Calculations on GaAl6PAs6 in Imm2 ([010]–[100] shear strain: +4.5%) with DFT-PBE yield a mh* (harmonic average over directions) of 0.231 mₑ, a strain energy per atom of 4.187 meV/atom and a shear stress τ of 1.286 GPa.

Calculations on Cd7ZnS8 in P3m1 with DFT-PBEsol yield a mh* (harmonic average over directions) of 0.340 mₑ.

With GLLB-SC, we obtain for ScGa2BN4 in Pm a mh* (harmonic average over directions) of 0.507 mₑ.

With DFT (LDA), we obtain for Hf4Pt3NiGe4 in R3m a mh* (harmonic average over directions) of 0.424 mₑ.

With TPSS, we obtain for MgCdZn2O4 in P3m1 (under uniaxial strain of +2.25% in the [11-20] direction) a mh* (harmonic average over directions) of 0.529 mₑ.

With DFT-r2SCAN, we obtain for Sr3HfZr2O9 in P4/mmm (-1% uniaxial strain along [001]) (remark: doubtful) a mh* (harmonic average over directions) of 1.260 mₑ.

Calculations on Al2PAs in P3m1 (+3% uniaxial strain along [0001], other dimensions held) with DFT-PBE yield a mh* (harmonic average over directions) of 0.349 mₑ.

Calculations on CdCr2S4 thiospinel with DFT-PBE yield a mh* (harmonic average over directions) of 1.689 mₑ and a highest spin moment of any atom of 2.721 Bohr magnetons. Measurements on it find an ordered moment of 3 μB (normal cubic spinel, single crystal, for Cr, 2 K, SQUID magnetometry).

Calculations on Ga5Al3S8 in P3m1 (on the lattice of Ga5Al3Se8) with DFT (LDA) yield a mh* (harmonic average over directions) of 0.935 mₑ.

Calculations on SnSi5C6 in Cm (+2.4% biaxial strain in the (001) plane) with DFT-r2SCAN yield a mh* (harmonic average over directions) of 0.572 mₑ.

Calculations on Sr2YSbO6 in Fm-3m with GLLB-SC (remark: doubtful) yield a mh* (harmonic average over directions) of 1.950 mₑ.

With DFT-PBEsol, we obtain for SrIn2TiO6 in R32 (in the unit cell of SrLa2TiO6) a mh* (harmonic average over directions) of 0.860 mₑ.

Calculations on LiF in Fm-3m (at 10 GPa) with DFT-PBEsol (remark: doubtful) yield a mh* (harmonic average over directions) of 2.192 mₑ.

Calculations on SiSn in F-43m (under uniaxial strain of +1% in the [111] direction) with DFT-PBE yield a mh* (harmonic average over directions) of 0.052 mₑ, a strain energy per atom of 0.934 meV/atom and a stress along the uniaxial loading direction (positive for tension) of 1.073 GPa.

Calculations on Pb3SnTi2O9 in Cm (+1% strain along [010], no Poisson relaxation) with r2SCAN+SOC yield a mh* (harmonic average over directions) of 0.698 mₑ, a strain energy per atom of 1.031 meV/atom and a stress along the uniaxial loading direction (positive for tension) of 2.491 GPa.

Calculations on zinc-blende InP in F-43m (+1% biaxial strain in the (001) plane) with DFT-PBE yield a mh* (harmonic average over directions) of 0.072 mₑ, a strain energy per atom of 1.364 meV/atom and an average in-plane normal stress (+ tensile, − compressive) of 0.816 GPa. Experimentally, unstrained InP (F-43m) has a hole mass of 0.4 m_e (averaged).

With SCAN, we obtain for SnGe2Si3N8 in Pm (at 15 gigapascals) (remark: doubtful) a mh* (harmonic average over directions) of 1.705 mₑ.

Calculations on ZrTiO4 in P-4m2 with rSCAN (remark: doubtful) yield a mh* (harmonic average over directions) of 1.291 mₑ.

Calculations on Sr2OCl2 in Cmmm (at 1.5 gigapascals) with GLLB-SC (remark: doubtful) yield a mh* (harmonic average over directions) of 3.042 mₑ.

With WC, we obtain for Y2O3 in R-3c (remark: doubtful) a mh* (harmonic average over directions) of 2.198 mₑ.

With DFT-PBEsol, we obtain for MgZn3O4 in Pmm2 (under uniaxial strain of +1.6% in the [100] direction) (remark: doubtful) a mh* (harmonic average over directions) of 0.618 mₑ.

With r2SCAN+rVV10, we obtain for YAl2N3 in P-3m1 a mh* (harmonic average over directions) of 0.443 mₑ.

Calculations on BaCaTi2O6 in P4/mmm (+1.5% equibiaxial strain in (001), other strain components zero) with DFT-PBE (remark: doubtful) yield a mh* (harmonic average over directions) of 1.186 mₑ.

Calculations on Cd5Pb3Te8 in Cm with TASK yield a mh* (harmonic average over directions) of 0.816 mₑ.

Calculations on zircon-type ScPO4 in I41/amd with DFT-r2SCAN (remark: doubtful) yield a mh* (harmonic average over directions) of 2.427 mₑ.

With PW91, we obtain for Pb4GeSe3Te2 in Cm a mh* (harmonic average over directions) of 0.209 mₑ.

With optB88-vdW, we obtain for ilmenite-type CdSnO3 (remark: doubtful) a mh* (harmonic average over directions) of 2.618 mₑ.

With DFT-PBE, we obtain for BaHg2Si2Se7 in Pc (+1% (001) biaxial strain) a mh* (harmonic average over directions) of 0.811 mₑ.

Calculations on ScSbO3 in R3m with DFT-r2SCAN (remark: doubtful) yield a mh* (harmonic average over directions) of 1.730 mₑ.

With revPBE+D3(BJ), we obtain for In2AlN3 in Cmc21 (-1.6% (100) biaxial strain) a mh* (harmonic average over directions) of 0.411 mₑ, a strain energy per atom of 5.538 meV/atom and an average in-plane normal stress (+ tensile, − compressive) of -3.993 GPa.

Calculations on WMoTe4 in Pmma with DFT-r2SCAN (remark: doubtful) yield a mh* (harmonic average over directions) of 1.330 mₑ.

With DFT-PBE, we obtain for Pb2ZrSnO6 in Amm2 a mh* (harmonic average over directions) of 0.611 mₑ.